DFT results

formula	symmetry	case	experiment	method	remark	result
V3Fe	Pm-3n, no. 223	-2.25% biaxial strain in the (001) plane, other dimensions held	-	PET-OMat-S (machine-learned potential)	-	energy relative to the unstrained cell 21.99 meV/atom; mean in-plane stress, positive in tension -13.17 GPa
dehydroxylated pyrophyllite (Al2Si4O11)	P-1, no. 2	+0.75% uniaxial strain along [010]	-	DD-r2SCANH	-	computed smallest direct gap 8.802 eV
SrY2O4	Cmcm	-	SrY2O4 (Pnma): band gap 6.1 eV (vacuum-ultraviolet reflectance)	DFT-r2SCAN	-	computed smallest direct gap 3.724 eV
Pt6MgAl	Fm-3m	-	-	DFT-r2SCAN	-	density 17.01 g/cm³; mean distance to the nearest neighbour 2.762 Å; lattice constant a 7.813 Å; mean distance from Al to its 12 nearest neighbours 2.762 Å; mean distance from Mg to its 12 nearest neighbours 2.762 Å
β1-Cu3Al	-	-	-	DFT-HSE06	-	computed band gap 0.00 eV
TiRhAs	F-43m	+2% uniaxial strain along [111]	-	DFT-HSE06	-	computed band gap 1.59 eV
NbMoSeTe3	P3m1, no. 156	+3% biaxial strain in the (0001) plane, other dimensions held	-	DFT-HSE06	-	magnetic moment 0.16 μB per atom
KNaZn2P2	P4mm, no. 99	-	-	DFT-PBEsol	-	volume 20.6 Å³ per atom
SnSi3	Pmmn	-2.25% biaxial strain in the (010) plane	-	DFT-HSE06	without LO-TO splitting	highest zone-center phonon 517 cm⁻¹
GeSe	P21/m	on the lattice of SnSe	-	DFT (LDA)	-	highest zone-centre vibration of the computed cell 198.0 cm⁻¹
Ag2Cu2TiS4	I-42m, no. 121	-	-	MS-PBEl	doubtful: it includes the strain energy of another functional's geometry	formation energy -0.49 eV per atom
MoNiAl2	P4/mmm, no. 123	-	-	HISS	-	density of states within about 0.2 eV of the Fermi level 0.117 states/eV per atom; Poisson's ratio (Hill average) 0.261; longitudinal speed of sound in a polycrystal 7.109 km/s; transverse speed of sound in a polycrystal 4.042 km/s; elastic Debye temperature 564.6 K
Ag2GaAlO4	Pmma	-	-	DFT-PBEsol	doubtful	hole mass (harmonic mean over directions) 1.551 m_e
InSbSSe2	P3m1, no. 156	+3% shear strain between [11-20] and [1-100]	-	DFT (LDA)	-	lowest optical phonon at the zone centre (negative if imaginary) 39.99 cm⁻¹
KLi2F3	Immm	-	-	AM05	-	bulk modulus 52 GPa
SnHfO3	R3m	-	-	DFT-PBEsol	-	computed smallest direct gap 2.657 eV
Al2CO	R-3m, no. 166	+0.75% biaxial strain in the (10-10) plane	-	DFT-HSE06	-	computed smallest direct gap 1.647 eV
La6IrO12	R-3, no. 148	+2.4% uniaxial strain along [0001]	-	DFT-HSE06	-	largest spin moment on one atom 1.494 μB; energy relative to the unstrained cell 4.007 meV/atom; uniaxial stress, positive in tension 3.233 GPa
SnVSe2Te2	P3m1, no. 156	-	-	r2SCAN+rVV10	without LO-TO splitting	highest zone-center phonon 297 cm⁻¹
InAl2Se3	C2/m, no. 12	on the lattice of InAl2Te3	-	r2SCAN+D3(BJ)	without LO-TO splitting	highest zone-center phonon 379 cm⁻¹
CaLaPd6Au4	Immm, no. 71	-	-	DFT-r2SCAN	-	volume 19.2 Å³ per atom
Ba2MgPd	R3m, no. 160	-	-	DFT-PBEsol	-	bulk modulus 17 GPa
La2AuCu	P4/mmm, no. 123	-	-	PET-OMat-S (machine-learned potential)	-	volume 25.9 Å³ per atom
famatinite-type In3GaAs4	-	-	-	DFT-PBEsol	-	shear modulus (Hill average) 29.69 GPa; Young's modulus (Hill average) 76.21 GPa; elastic constant C11 84.99 GPa; elastic constant C12 45.40 GPa; elastic constant C13 45.59 GPa; elastic constant C33 84.48 GPa
CaAgSeCl	R-3m, no. 166	+3% biaxial strain in the (0001) plane	-	DFT (LDA)	-	energy relative to the unstrained cell 6.497 meV/atom; mean in-plane stress, positive in tension 1.453 GPa
Pb3Ge2HgTe6	C2/m	-	-	DFT-r2SCAN	without LO-TO splitting	highest zone-center phonon 122 cm⁻¹
CoCu2In2	P3m1, no. 156	at 16 GPa	-	LDA (VWN)	-	magnetic moment 0.00 μB per atom
half-Heusler TiPdGe	-	-0.75% biaxial strain in the (110) plane	-	PBEsol on HSE06 bands+SOC	-	electron mobility at 300 K (mean over directions) 107.1 cm²/(V s); electron mobility at 300 K (in the strained plane, on average) 103.2 cm²/(V s); electron mobility at 300 K (normal to the strained plane) 114.9 cm²/(V s); hole mobility at 300 K (mean over directions) 87.59 cm²/(V s); hole mobility at 300 K (in the strained plane, on average) 108.9 cm²/(V s); hole mobility at 300 K (normal to the strained plane) 44.97 cm²/(V s)
In2AlGaSe4	P1, no. 1	+1.6% biaxial strain in the (001) plane	-	DFT-PBEsol	-	longest distance from Ga to its first shell of neighbours 2.459 Å; strain normal to the (001) plane -1.342 %
Sr3Ag2Mg2P4	P-3m1, no. 164	+1% biaxial strain in the (10-10) plane	-	PET-OMAD-S (machine-learned potential)	-	lowest optical phonon at the zone centre (negative if imaginary) 54.11 cm⁻¹
SrThBr6	R-3	-	-	DFT-PBEsol	-	static dielectric constant 7.9
Ga3B2As4Sb	R3m	-	-	DFT-r2SCAN	-	formation energy 0.00 eV per atom